| crystal | symmetry | case | method | remark | result | observed |
|---|---|---|---|---|---|---|
| ordered Hf₀.₅Zr₀.₅O₂ | I4₁/a | - | PBEsol | - | ΔEf -3.6 eV/atom | - |
| Li₂Be₂CTe | P4mm | P = 15 GPa | PBE | doubtful | shortest C nearest-neighbour distance 1.766 Å; longest C–X distance (X = first-shell neighbor) 1.766 Å | - |
| ordered Ta₀.₅Nb₀.₅O₂ | P2₁/c | (100) biaxial strain, ε = +2.4% | r2SCAN | - | longest Nb–X distance (X = first-shell neighbor) 2.116 Å; relative change in the (100) interplanar spacing -2.279 % | - |
| ordered Cd₀.₂Zn₀.₈S | R3m | - | PBEsol | - | calculated lowest direct band-gap energy E_dir 1.527 eV | Cd0.2Zn0.8S (alloy, F-43m): band gap 3.25 eV (film, 190 nm, optical absorption) |
| GeBiScTe₄ | - | 2D sheet | GLLB-SC | - | calculated lowest direct band-gap energy E_dir 1.577 eV | - |
| Sc₂YN₃ | I4/mmm | (001)-plane biaxial strain: +1.6%, cell clamped out of plane | PBEsol | - | N(E) within ~0.2 eV of EF 0.022 states/eV per atom; strain energy 8.593 meV per atom; mean in-plane stress σ∥ (positive = tensile) 6.877 GPa | - |
| TiSi₂O₆ | C222 | uniaxially strained by -2.4% along [010] | PBE | without LO-TO splitting | highest optical phonon frequency at Γ 1131 cm-1 | - |
| Nb₃AsP₂ | Imm2 | - | PBE | - | volume per atom 17 A^3/atom | - |
| SnMoS4 | P-6m2 | +4.5% uniaxial strain along [0001], other dimensions held | PBE+D3(BJ) | without LO-TO splitting | highest optical phonon frequency at Γ 426 cm-1 | - |
| ordered Sn₀.₅Ge₀.₅O | - | 2D sheet, ε = +2.4% along the shortest lattice translation, zero transverse strain | HSEsol | - | calculated Eg 3.8 eV | - |
| FeCoB₂ | Amm2 | - | LDA | - | N(E) within ~0.2 eV of EF 0.673 states/eV per atom; mean Fermi speed 1.996 10⁵ m/s; spin polarization near the Fermi level -31.95 %; largest atomic spin magnetic moment 0.834 Bohr magnetons | - |
| VNbSe₄ | Cmmm | (001)-plane biaxial strain: +2%, cell clamped out of plane | MS2 | - | magnetic moment 0.3 μ_B/atom | - |
| molybdenum monophosphide | P6₃/mmc | initialized in the P63/mmc phase | LDA (VWN) | - | calculated Eg 0.0 eV | MoP (P-6m2): band gap 0 eV (a metal, no gap) |
| Mg₂ZrSnO₆ | P4/mmm | - | PBEsol | doubtful | hole effective mass (harmonic mean over directions) 1.444 mₑ | - |
| wurtzite CdTe | P63mc | - | PBEsol | - | volume per atom 34 A^3/atom | CdTe (F-43m): volume 34.01 Å³/atom (diffraction) |
| ordered Sn₀.₂₅Si₀.₇₅O₂ | P2/m | [010]–[100] shear strain: +1.8% | PBEsol | - | calculated Eg 3.0 eV | - |
| Co₂FeMg | P4/mmm | - | PBEsol | - | N(E) within ~0.2 eV of EF 0.787 states/eV per atom; mean Fermi speed 2.307 10⁵ m/s; spin polarization near the Fermi level -19.68 %; largest atomic spin magnetic moment 2.504 Bohr magnetons | - |
| ordered Sn₀.₂₅Si₀.₇₅ | P-4m2 | - | PBE | - | volume per atom 24 A^3/atom | - |
| lead monotelluride | Cmcm | - | rev-vdW-DF2 | - | hole effective mass (harmonic mean over directions) 0.173 mₑ | PbTe (halite, Fm-3m): hole mass 0.14 m_e (density-of-states) |
| GaB₂N₂As | P3m1 | - | LDA | - | N(E) within ~0.2 eV of EF 0.036 states/eV per atom | - |
| TiTaNbC₃ | I4mm | uniaxially strained by +1% along [110] | r2SCAN | - | avg. transverse strain εT -0.154 % | - |
| argutite (germanium(IV) oxide) | - | (001) biaxial strain, ε = +1.6% | rigid-ion Morse (force field) | - | wavenumber of the lowest-lying optical phonon at the Brillouin zone centre (negative if imaginary) 219.4 cm-1 | - |
| MnCoPd2 | Pmmm | +1.2% biaxial strain in the (100) plane | PBEsol | - | magnetic moment 1.6 μ_B/atom | - |
| TaSnSe₄ | - | 2D sheet, in-plane strain: +2%, biaxial | PBE | - | work function Φ 5.4 eV | - |
| CoNi₂Si₆ | Immm | (001) biaxial strain, ε = -0.5% | PBEsol | - | N(E) within ~0.2 eV of EF 0.134 states/eV per atom | - |
| LiPdGa2 | Fm-3m | +0.8% biaxial strain in the (001) plane | PBEsol | - | wavenumber of the lowest-lying optical phonon at the Brillouin zone centre (negative if imaginary) 144.0 cm-1 | - |
| vanadium diphosphide | P6/mmm | - | PBE | - | ρλ along the c-axis 4.134 10⁻¹⁶ Ω m² | - |
| ordered GaTe₀.₅Se₀.₅ | P-6m2 | uniaxially strained by -2% along [1-100] | PBE+D3(BJ) | - | calculated lowest direct band-gap energy E_dir 0.275 eV | GaTe0.5Se0.5 (alloy, monoclinic, C2/m): band gap 1.8 eV (nanostructure, photoluminescence) |
| In4P3As | Amm2 | - | PBE | - | ΔEf -0.2 eV/atom | - |
| low quartz (silicon(IV) oxide) | - | (0001) biaxial strain, ε = -1.2% | PBEsol | - | volume per atom 12 A^3/atom | unstrained SiO2 (P3221): volume 12.56 Å³/atom (diffraction) |
| CdHgSe2 | P3m1 | - | PET-MAD-S 1.6 (machine-learned potential) | - | volume per atom 29 A^3/atom | - |
| LiSr4Mg | I422 | - | PBEsol | - | N(E) within ~0.2 eV of EF 1.123 states/eV per atom | - |